DFT results

We ran PET-OMAD-S (machine-learned potential) on the (010) surface of orthorhombic BaCl2 in Pnma (7.1 Å film) and found that its surface energy γ is 0.3 J/m2.

When a (110)-oriented surface of Al₂RhRu in #123 (10.5 Å thick) is calculated with BLYP, the WF is 4.4 eV.

When a neutral S-on-Pd antisite defect (S_Pd) in a sheet of PdS₂ (24-atom simulation cell, S-rich chemical potentials) is calculated with DFT (PBEsol), the E_form is 0.8 eV.

We ran DFT (LDA) on a (010)-oriented surface of wurtzite-derived ZnSiN₂ (9.4 Å thick) and found that its electron affinity is 3.5 eV.

We ran DFT (PBE) on a two-dimensional structure of In₂Te₃ and found that its a is 4.275 Å, its mean nearest-neighbour (NN) spacing is 2.957 Å, its vertical distance between the top and bottom atoms is 7.080 Å and its mean Te–neighbor distance (3 nearest neighbors) is 2.996 Å.

When BeSnS₂ in #8 is calculated with PET-OMAD-S+D3(BJ) (machine-learned potential), the volume is 18 A^3/atom.

When ordered TlCl₀.₅I₀.₅ in #38 is calculated with HSE06@PBE, the calculated E_gap is 2.0 eV.

When a (100)-oriented surface of MoW₂Si₆ in #12 (11.7 Å thick) is calculated with DFT (PBEsol), the surface energy γ is 2.8 J/m2.

When α-B₆O is calculated with MACE-MPA-0 (machine-learned potential), the volume is 7 A^3/atom. When B6O (R-3m) is measured, the volume is 7.34 Å³/atom (diffraction).

We ran DFT (PBE) on a (001)-oriented surface of AuSb₂ in #205 (13.6 Å thick) and found that its WF is 4.4 eV.

We ran DFT (LDA) on a (112̄0)-oriented surface of PbFCl in #194 (4.3 Å thick) and found that its electron affinity is 3.1 eV.

When a (001)-oriented surface of NaCl-type KI (10.5 Å thick) is calculated with DFT (PBE), the surface energy γ is 0.1 J/m2. Experimentally, it has a surface energy of 0.139 J/m² ((001) face, extrapolated to 0 K, cleavage or contact angle).